α-Al8Cr5 [R3m], aluminum-site tin (next to 9 Al and 3 Cr), 1 out of 16 by optPBE-vdW (remark: doubtful: it includes the strain energy of another functional's geometry) => substitution energy E_sub 2.05 eV
YAgAl4Ge2 [R-3m], (11-20) surface, 4.2 Å film by r²SCAN => average distance from each atom to its closest neighbor 2.584 Å, film thickness measured between the outermost atomic centers 2.503 Å, shortest interatomic distance d_min 2.514 Å
potassium lanthanum rhenium nitride (K2LaReN4) [I-4], (100) slab, 15.2-Å-thick slab by optPBE-vdW => ionisation energy 3.79 eV
YbIn [Pm-3m] by HSE03 => calculated E_g 0.00 eV
calcium zinc oxide (Ca3ZnO) [R-3m], zinc-site indium, 1 out of 7 by HSE => substitution energy E_sub -1.11 eV
Cu2PdSiTe4 [I-42m], neutral silicon vacancy, vs. pure elements, 32 atoms/cell by r²SCAN => formation enthalpy 1.34 eV
intermetallic Hf8Ru2CoRh [I4/mmm] by rVV10 => D(E) averaged from about 0.4 eV below to about 0.4 eV above E_F 0.947 states/eV per atom, spin polarization near the Fermi level -3.60 %, largest atomic spin magnetic moment 0.772 Bohr magnetons
intermetallic CaMgAgGa (110) [F-43m], 4.9-Å-thick slab by r²SCAN => workfunction 3.07 eV
intermetallic Nb2Fe3Co [R-3m], cobalt-site nickel, 1 out of 4 by PBEsol+DMFT => maximum long-time d-shell magnetic moment in the paramagnetic phase 0.923 Bohr magnetons, instantaneous d-shell moment (maximum over sites) 2.038 Bohr magnetons
Nb3Se2 [I4/mmm], sheet, 3 layers by LDA => workfunction 4.17 eV
FO3SeY (010) [P21/m], 7.0-Å-thick slab by HSE => average distance from each atom to its closest neighbor 1.861 Å, film thickness measured between the outermost atomic centers 5.846 Å, shortest interatomic distance d_min 1.681 Å
intermetallic Hf3RuPd2 (110) [P4/mmm], 9.0-Å-thick slab by r²SCAN => workfunction 4.04 eV
zirconium bismuth antimonide (Zr4Bi2Sb) [I-42d], antimony-site tin, 1 out of 4 by GGA-PBEsol => substitution energy E_sub 0.36 eV
Cd2Ge2PAs3 [C2] by SOGGA11-X => calculated max. energy gap near E_F 2.272 eV, calculated HOMO-LUMO energy gap ΔE_HL 2.272 eV
K2NiF4-type Ca2O4Si, silicon-site cobalt, 1 out of 5 by r2SCAN+rVV10 => net magnetic moment of the simulation cell (spin only) 5 Bohr magnetons, largest atomic spin magnetic moment 3.155 Bohr magnetons
scandium copper selenide (Sc2CuSe4) [I41/amd], selenium-site bromine, 1 out of 16 by HSE12s => D(E) averaged from about 0.4 eV below to about 0.4 eV above E_F 0.335 states/eV per atom
MgCdSSe [Cm], (010) surface, 4.2 Å film by r2SCAN+D4 => electron affinity 3.35 eV
scandium silver fluoride (ScAgF4) [P21/c], (110) slab, 9.7-Å-thick slab by HISS => ionisation energy 8.52 eV
Ag3PS4 [Pmn21] by DD-r2SCANH => calculated max. energy gap near E_F 2.530 eV, calculated HOMO-LUMO energy gap ΔE_HL 2.530 eV [lab value: optical gap = 2.43 eV (at room temperature, by diffuse reflectance)]
intermetallic CuIn (100) [I4/m], 9.4-Å-thick slab by HISS => D(E) averaged from about 0.2 eV below to about 0.2 eV above E_F 0.391 states/eV per atom
AgNCO [P21/m], Br substituting for C, 1 in 8 by LDA => net magnetic moment of the simulation cell (spin only) 1 Bohr magnetons, largest atomic spin magnetic moment 0.344 Bohr magnetons
intermetallic Y5RhAu4 [P4/mmm], neutral yttrium vacancy (site 2 of 3), 40-atom supercell by BLYP => D(E) averaged from about 0.4 eV below to about 0.4 eV above E_F 0.671 states/eV per atom
AsMoP (110) [C2/m], 5.9-Å-thick slab by r²SCAN => D(E) averaged from about 0.2 eV below to about 0.2 eV above E_F 0.532 states/eV per atom
tantalum silicide (Ta2Si) [I4/mcm], silicon-site titanium, 1 out of 8 by GGA-PBEsol => D(E) averaged from about 0.4 eV below to about 0.4 eV above E_F 0.731 states/eV per atom
lanthanum nickel germanide (LaNiGe) [P4/nmm], neutral interstitial lanthanum, vs. pure elements, 24 atoms/cell by MS-B86bl (remark: doubtful: it includes the strain energy of another functional's geometry) => formation enthalpy 2.22 eV
Mo2Se3Te [Pm], sheet, 3 layers by r2SCAN+rVV10 (remark: doubtful) => workfunction 5.41 eV
ZrNiAuAl [P-3m1], (10-10) surface, 11.0 Å film by r²SCAN => D(E) averaged from about 0.2 eV below to about 0.2 eV above E_F 0.599 states/eV per atom
Sc3N2 [P-3m1], neutral N vacancy, 35-atom cell, Sc-rich by r²SCAN => formation enthalpy 0.63 eV
Pb3SSe2 (100) [P21/m], 14.8-Å-thick slab by r2SCAN+rVV10 (remark: doubtful: it includes the strain energy of another functional's geometry) => surface formation energy 0.57 J/m^2
YZr2N3 [P-3m1] by PET-MAD-S 1.6 (machine-learned potential) => bulk modulus B_0 196 GPa
chalcopyrite AgAlTe2, silver-site phosphorus, 1 out of 8 by SG4 => calculated max. energy gap near E_F 0.812 eV, calculated HOMO-LUMO energy gap ΔE_HL 0.812 eV [lab value: undoped AgAlTe2 (I-42d): band gap = 2.27 eV]
francium zinc arsenide (FrZnAs) [P-6m2], zinc-site indium, 1 out of 12 by GGA-PBEsol => D(E) averaged from about 0.4 eV below to about 0.4 eV above E_F 0.226 states/eV per atom